Simulation summary

monoclinic Co3CaGe4O12 (C2) was studied in PBE+U, where its E_f equals -2.03 eV/atom.
Within rSCAN, orthorhombic ordered BaZr0.5Ti0.5O3 (Amm2) (remark: doubtful) is found to have a hole conductivity effective mass (directional harmonic mean) of 1.237 mₑ.
monoclinic SnSi2CGe2 (Cm) was studied in PBE+SOC, where its density of states within about 0.2 eV of the Fermi energy equals 0.169 states/eV per atom.
cubic ordered Cd0.5Zn0.5Ga2O4 (F-43m) (-3.6% biaxial strain in the (110) plane) was studied in GFN1-xTB (tight binding), where its strain energy per atom equals 13.93 meV per atom and its average in-plane stress (tensile positive) equals -5.287 GPa.
Within PBEsol, Ta2WRu (P4/mmm) (-1.5% uniaxial strain along [110]) is found to have a minimum optical phonon frequency ω_min at the Γ point (imaginary modes negative) of 95.40 1/cm.
Within GFN1-xTB (tight binding), B20 CoSi (P213) (+1% uniaxial strain along [001]) is found to have a minimum optical phonon frequency ω_min at the Γ point (imaginary modes negative) of 162.3 1/cm.
Within PBEsol, Hg4SSe3 (Cm) (remark: doubtful) is found to have an atomic volume of 28.2 Å³ per atom.
Within WC, trigonal ordered Sc0.25In0.5Ga0.25N (P3m1) (+2.4% biaxial strain in the (0001) plane) is found to have a conduction-band effective mass of 0.13 mₑ.
BaSrPt2O6 (P-6m2) was studied in MACE-MPA-0+D3(BJ) (machine-learned potential), where its C11 equals 130.3 GPa, its C12 equals 59.04 GPa, its C13 equals 32.61 GPa, its C33 equals 188.2 GPa and its C44 equals -28.85 GPa.
orthorhombic Zr-Ni-Au-In compound Zr2NiAuIn (Cmmm) was studied in PET-OMat-S (machine-learned potential), where its minimum optical phonon frequency ω_min at the Γ point (imaginary modes negative) equals 68.82 1/cm.
InGaAl4P6 (C222) (+0.75% uniaxial strain along [010]) was studied in WC, where its hole conductivity effective mass (directional harmonic mean) equals 0.295 mₑ.
trigonal silver gallium oxide (P3m1) was studied in PBE, where its atomic volume equals 14.1 Å³ per atom. Measurements on AgGaO2 (Pna21) find a volume of 13.59 Å³/atom (293 K, diffraction).
Pb2SrF6 (I4/mmm) was studied in PBE, where its hole conductivity effective mass (directional harmonic mean) equals 5.243 mₑ.
alpha-VSr2O4 was studied in WC (remark: doubtful: it includes the strain energy of another functional's geometry), where its E_f equals -3.12 eV/atom.
Within SCAN, Au2HgSiTe4 (I-42m) is found to have a calculated band gap Eg of 0.00 eV.
Within LDA, lacunar spinel AlMo4S8 (F-43m) (-0.75% biaxial strain in the (001) plane) (remark: doubtful: the average over energy may be far from the value at the Fermi level itself, and can even change the other way) is found to have a density of states within about 0.4 eV of the Fermi energy of 0.369 states/eV per atom.
trigonal ordered ZrS1.5Te0.5 (P3m1) was studied in r²SCAN+rVV10, where its atomic volume equals 24.7 Å³ per atom.
Within PBEsol, tetragonal KLaSn2O6 (potassium lanthanum tin oxide) (P4/mmm) is found to have a conduction-band effective mass of 0.21 mₑ.
Within LDA, tetragonal ordered PbHf0.5Ti0.5O3 (P4mm) (started as P4mm) is found to have an atomic volume of 13.0 Å³ per atom.
orthorhombic CuBiO2 (copper bismuth oxide) (Immm) (-2.25% biaxial strain in the (010) plane, other dimensions held) was studied in PET-MAD-S 1.6 (machine-learned potential), where its strain energy per atom equals 10.79 meV per atom and its average in-plane stress (tensile positive) equals -5.016 GPa.
Within MACE-MPA-0+D3(BJ) (machine-learned potential), trigonal SnHf3O8 (tin hafnium oxide) (P3m1) (-1% biaxial strain in the (10-10) plane) is found to have a strain energy per atom of -2.494 meV per atom and an average in-plane stress (tensile positive) of 0.024 GPa.
tetragonal ordered Ba0.5Sr0.5TiO3 (P4/mmm) was studied in PBE, where its density equals 5.481 g/cm3, its mean nearest-neighbour (NN) spacing equals 2.144 Å, its a-axis length equals 3.982 Å, its lattice constant c equals 7.961 Å and its mean distance between the titanium site and the 6 closest atoms equals 1.991 Å.
Within rSCAN, a two-dimensional structure of ordered NiSe0.5Te0.5 (+1.2% uniaxial strain along a shortest lattice vector) is found to have a calculated band gap Eg of 0.00 eV.
Within PBEsol, monoclinic YSc5N6 (yttrium scandium nitride) (P2/m) is found to have a calculated band gap Eg of 0.00 eV.
rhombohedral CoPtOSe (R3m) was studied in PBE (remark: doubtful), where its density of states within about 0.2 eV of the Fermi energy equals 0.470 states/eV per atom and its mean carrier speed at the Fermi energy equals 2.846 10⁵ m/s.
Within r2SCAN, β-manganese pyrovanadate (C2/m) (+3% uniaxial strain along [100], other dimensions held) is found to have a mean nearest-neighbour (NN) spacing of 1.798 Å, a d_min(Mn–first shell) of 2.094 Å and a longest Mn bond length in the first coordination shell of 2.248 Å.
Within PBEsol, SnSiO4 (Cmmm) (-0.5% biaxial strain in the (001) plane) (remark: without LO-TO splitting) is found to have a top zone-centre optical mode of 837 1/cm.
Within WC, PtCuAl (P3m1) (at 9 GPa) is found to have a density of states within about 0.2 eV of the Fermi energy of 0.451 states/eV per atom and a mean carrier speed at the Fermi energy of 6.949 10⁵ m/s.
Within LDA, rhombohedral Ba2PCl (R-3m) is found to have an a-axis length of 4.550 Å, a lattice constant c of 21.81 Å, a density of 4.344 g/cm3, a mean nearest-neighbour (NN) spacing of 3.156 Å, a d_min(P–first shell) of 3.114 Å and a longest P bond length in the first coordination shell of 3.114 Å. Measurements on it find a = 4.631, c = 22.71 Å (diffraction) and a density of 4.01 g/cm³ (anti-α-NaFeO2 type).
Within SevenNet-0 (machine-learned potential), orthorhombic Zr2Sr2O3Se3 (Pmmm) is found to have a minimum optical phonon frequency ω_min at the Γ point (imaginary modes negative) of -372.5 1/cm.
cubic Ni-Ag-Sn compound Ni2AgSn (Fm-3m) was studied in r2SCAN, where its E_f equals 0.01 eV/atom.
Within PBE, tetragonal Zr3SiO8 (P4/mmm) (on the lattice of Zr3TiO8) (remark: doubtful) is found to have a hole conductivity effective mass (directional harmonic mean) of 1.089 mₑ.